Calculated properties

Co2FeGa (space group Fm-3m) by DFT (PBE) → mean atomic volume 12 Å³/atom [lab value: volume 11.80 Å³/atom (diffraction)]
ZrIrBe (space group P-62m) by r2SCAN meta-GGA → mean atomic volume 16 Å³/atom